Volume: theory against experiment

BaHBr (P4/nmm). Calculations give 24.92 Å³/atom with r2SCAN+rVV10, 25.65 Å³/atom with MACE-MPA-0 (machine-learned potential), 24.42 Å³/atom with vdW-DF-cx, 25.8 Å³/atom with DFT-PBE and 25.52 Å³/atom with DFT (r2SCAN). Experiment gives 25.30 Å³/atom (diffraction) and 25.79 Å³/atom (diffraction).

C36 Laves phase MgNi2. Calculations give 12.67 Å³/atom with r2SCAN+rVV10 and 12.78 Å³/atom with DFT (r2SCAN). Experiment gives 13.29 Å³/atom (diffraction).

CoFe (Pm-3m). Calculations give 11.48 Å³/atom with PET-OMat-S (machine-learned potential), 12.06 Å³/atom with LAK, 11.43 Å³/atom with DFT (r2SCAN), 11.53 Å³/atom with SevenNet-0 (machine-learned potential), 11.56 Å³/atom with DFT-PBE, 10.55 Å³/atom with DFT (LDA), 11.82 Å³/atom with revPBE and 10.94 Å³/atom with DFT-PBEsol. Experiment gives 11.66 Å³/atom (diffraction).

K2FeP2S6 (P21/c). Calculations give 24.59 Å³/atom with DFT (r2SCAN). In the lab it is 24.28 Å³/atom (diffraction).

TbBi2O4I (P4/mmm). Calculations give 19.07 Å³/atom with DFT-PBE, 18.58 Å³/atom with DFT (r2SCAN) and 18.3 Å³/atom with r2SCAN+rVV10. In the lab it is 18.33 Å³/atom (diffraction).

Co2Si (Pnma). Calculations give 10.25 Å³/atom with DFT-PBEsol, 9.98 Å³/atom with DFT (LDA), 10.63 Å³/atom with DFT-PBE, 10.28 Å³/atom with r2SCAN+D3, 11.08 Å³/atom with hybrid DFT (HSE06), 10.51 Å³/atom with HSEsol, 10.66 Å³/atom with optB88-vdW and 10.44 Å³/atom with DFT (r2SCAN). Experiment gives 10.89 Å³/atom (diffraction).

KEr2CuSe4 (Cmcm). Calculations give 24.99 Å³/atom with DFT (r2SCAN). In the lab it is 24.69 Å³/atom (diffraction).

CaRh6As4 (P-6m2). Calculations give 15.52 Å³/atom with DFT (r2SCAN) and 15.85 Å³/atom with DFT-PBE. Measurements give 15.33 Å³/atom (diffraction).

DyAu3Al7 (R-3c). Calculations give 17.8 Å³/atom with DFT (r2SCAN). Experiment gives 17.73 Å³/atom (diffraction).

CaAl2Si2 (P-3m1). Calculations give 21.18 Å³/atom with PET-MAD-S 1.6 (machine-learned potential), 20.61 Å³/atom with DFT-PBEsol, 21.21 Å³/atom with DFT-PBE, 20.97 Å³/atom with MACE-MPA-0 (machine-learned potential), 21.34 Å³/atom with SevenNet-0 (machine-learned potential), 21.1 Å³/atom with hybrid DFT (HSE06), 21.07 Å³/atom with DFT (r2SCAN) and 20.09 Å³/atom with DFT (LDA). In the lab it is 21.11 Å³/atom (diffraction).

Z phase (CrNbN). Calculations give 10.87 Å³/atom with hybrid DFT (HSE06), 11.39 Å³/atom with SevenNet-0 (machine-learned potential), 11.22 Å³/atom with DFT-PBE, 10.79 Å³/atom with HSE12s, 10.69 Å³/atom with DFT (LDA), 11.1 Å³/atom with DFT (r2SCAN), 11.35 Å³/atom with PET-OMat-S (machine-learned potential) and 10.9 Å³/atom with DFT-PBEsol. Experiment gives 11.36 Å³/atom (diffraction).

Re3As7 (Im-3m). Calculations give 16.84 Å³/atom with r2SCAN+rVV10, 17 Å³/atom with DFT (r2SCAN), 17.33 Å³/atom with DFT-PBE and 16.74 Å³/atom with DFT-PBEsol. Measurements give 16.55 Å³/atom (diffraction).